Computed values

r²SCAN predicts that a two-dimensional (2D) nanosheet of Sn₂SSe₃ (remark: doubtful) has an E_vac − E_CBM of 5.33 eV.
HSE06+D3(BJ) gives a two-dimensional (2D) nanosheet of Sb₄Se₃Te₃ in No. 8 (1 layer thick) (remark: doubtful) an E_vac − E_CBM of 4.57 eV.
Measurements on the (110) surface of GaP (F-43m) find an electron affinity of 3.74 eV ((110) face, photoemission ionisation energy less the band gap). PBE predicts that GaP(110) surface (7.7 Å thick film) has an E_vac − E_CBM of 4.08 eV.
PBE gives AlGaO₃(0001) surface in No. 148 (17.7 Å thick film) an E_vac − E_CBM of 2.74 eV.
PBEsol predicts that Hg₅SSe₂Te₂(11-20) surface in No. 160 (4.4 Å thick film) has an E_vac − E_CBM of 4.01 eV.
When MoS2 (P63/mmc) is measured, the electron affinity is 4 eV. LDA gives a two-dimensional (2D) nanosheet of 3R-MoS₂ in No. 160 (thickness of 2 layers) (remark: doubtful) an E_vac − E_CBM of 4.36 eV.
revPBE predicts that BC8 Ge(110) surface (4.9-Å-thick slab passivated with hydrogen) has an E_vac − E_CBM of 3.51 eV.
PBE predicts that Ag₃PS₄(100) surface in No. 31 (7.5 Å thick film) has an E_vac − E_CBM of 3.60 eV.